DFT results

trigonal WMoS3Se in P3m1, no. 156, -1% (0001) biaxial strain by PBE+D3(BJ) (remark: without LO-TO splitting) => highest Γ-point phonon frequency 446 1/cm
tetragonal HfPbO4 in P-4m2, no. 115, constrained to the HfZrO4 lattice by DFT (PBE) (remark: without LO-TO splitting) => highest Γ-point phonon frequency 657 1/cm
TiN, under uniaxial strain of -1% in the [001] direction by DFT (PBEsol) (remark: without LO-TO splitting) => highest Γ-point phonon frequency 565 1/cm
C, sheet, -0.5% uniaxial strain in its plane, at right angles to a shortest lattice vector by DFT-LDA (remark: doubtful: the k-mesh, or the interpolation on it, may be too coarse; without LO-TO splitting) => highest Γ-point phonon frequency 1623 1/cm
In2BiBr in Imm2 by PET-OMat-S (machine-learned potential) (remark: doubtful: it relaxed to a cell whose proportions differ from the given one's by over 8%; without LO-TO splitting) => highest Γ-point phonon frequency 146 1/cm
orthorhombic LuSc2N3 in Immm, no. 71 by DFT (PBE) (remark: without LO-TO splitting) => highest Γ-point phonon frequency 544 1/cm
rhombohedral ScGaO3 in R32, no. 155 by SevenNet-l3i5 (machine-learned potential) (remark: without LO-TO splitting) => highest Γ-point phonon frequency 630 1/cm
trigonal Te, +2% biaxial strain in (0001), no Poisson relaxation by DFT (PBE) (remark: without LO-TO splitting) => highest Γ-point phonon frequency 132 1/cm; vs lab value: unstrained Te (hexagonal (trigonal) tellurium, P3121): highest zone-centre phonon 141.1 cm⁻¹ (Raman)
trigonal MgHgZnTe3 in P3m1, no. 156, -3% (0001) biaxial strain by MACE-MPA-0 (machine-learned potential) (remark: without LO-TO splitting) => highest Γ-point phonon frequency 253 1/cm
tetragonal TaRu2Al in P4/mmm, no. 123, +3.6% shear deformation between [100] and [001] by PET-OMat-S (machine-learned potential) (remark: without LO-TO splitting) => highest Γ-point phonon frequency 355 1/cm
FeB2 in Pnma, -2% biaxial strain in the (010) plane by DFT (PBEsol) (remark: without LO-TO splitting) => highest Γ-point phonon frequency 942 1/cm
rhombohedral Cu3NiAl4 in R3, no. 146 by EAM (force field) (remark: without LO-TO splitting) => highest Γ-point phonon frequency 300 1/cm
Ge3Si3C in Cm by PET-MAD-S 1.6 (machine-learned potential) (remark: without LO-TO splitting) => highest Γ-point phonon frequency 682 1/cm
rhombohedral BaFe2TiO6 in R3, no. 146 by rigid-ion Morse (force field) (remark: without LO-TO splitting) => highest Γ-point phonon frequency 830 1/cm
orthorhombic BC2N in Pmm2, no. 25, -0.75% (100) biaxial strain by SevenNet-0+D3(BJ) (machine-learned potential) (remark: without LO-TO splitting) => highest Γ-point phonon frequency 1136 1/cm
tetragonal SrZrO3 in I4/mcm, no. 140, constrained to the SrTiO3 lattice by MACE-MPA-0 (machine-learned potential) (remark: without LO-TO splitting) => highest Γ-point phonon frequency 992 1/cm
MgZnO2 in Pmn21 by MACE-MPA-0 (machine-learned potential) (remark: without LO-TO splitting) => highest Γ-point phonon frequency 519 1/cm
cubic Cs2SnI6 in Fm-3m, no. 225, +2% [111] uniaxial strain, lateral dimensions fixed by PET-OMat-S (machine-learned potential) (remark: without LO-TO splitting) => highest Γ-point phonon frequency 149 1/cm
tetragonal Ba2HfO4 in I4/mmm, no. 139, under uniaxial strain of -3% in the [001] direction by PET-OMat-S (machine-learned potential) (remark: without LO-TO splitting) => highest Γ-point phonon frequency 580 1/cm
A-type Y2O3 in P-3m1 by DFT (PBE) (remark: without LO-TO splitting) => highest Γ-point phonon frequency 485 1/cm; vs lab value: Y2O3 (Ia-3): highest zone-centre phonon 592 cm⁻¹ (powder, Raman)
trigonal CdHgSe2 in P3m1, no. 156, under uniaxial strain of -0.75% in the [1-100] direction by Stillinger-Weber (force field) (remark: without LO-TO splitting) => highest Γ-point phonon frequency 250 1/cm
InP, +2% biaxial strain in (001), no Poisson relaxation by Vashishta (force field) (remark: without LO-TO splitting) => highest Γ-point phonon frequency 290 1/cm; vs lab value: unstrained InP (zincblende, F-43m): highest zone-centre phonon 308.2 cm⁻¹ (4.2 K, quoted from earlier work)
hexagonal GaYN2 in P-6m2, no. 187 by PET-OMat-S (machine-learned potential) (remark: without LO-TO splitting) => highest Γ-point phonon frequency 599 1/cm
WTiO4 in Cmmm by DFT (PBE) (remark: without LO-TO splitting) => highest Γ-point phonon frequency 644 1/cm
rutile MnF2 in P42/mnm, no. 136 by DFT (PBEsol) (remark: without LO-TO splitting) => highest Γ-point phonon frequency 457 1/cm; vs lab value: highest zone-centre phonon 476 cm⁻¹ (polarized Raman scattering at room temperature)
Cd2BeS2Se in P3m1 by PET-OMAD-S (machine-learned potential) (remark: without LO-TO splitting) => highest Γ-point phonon frequency 589 1/cm
orthorhombic BaAg2ZrTe4 in Cmm2, no. 35, pressure: 4 GPa by MACE-MPA-0 (machine-learned potential) (remark: doubtful: it relaxed to a cell whose proportions differ from the given one's by over 8%; without LO-TO splitting) => highest Γ-point phonon frequency 238 1/cm
trigonal InGaPAs in P3m1, no. 156 by DFT (PBEsol) (remark: without LO-TO splitting) => highest Γ-point phonon frequency 317 1/cm
tetragonal HfSiS in P4/nmm, no. 129 by AM05 (remark: without LO-TO splitting) => highest Γ-point phonon frequency 384 1/cm
LaLuAl2O6 in P4/mmm by SevenNet-l3i5+D3(BJ) (machine-learned potential) (remark: without LO-TO splitting) => highest Γ-point phonon frequency 847 1/cm
tetragonal PbSnSSe in P4/mmm, no. 123, under uniaxial strain of -1% in the [110] direction by DFT (PBE) (remark: without LO-TO splitting) => highest Γ-point phonon frequency 101 1/cm
monoclinic MnZnSb2O7 in C2, no. 5 by SevenNet-0 (machine-learned potential) (remark: without LO-TO splitting) => highest Γ-point phonon frequency 810 1/cm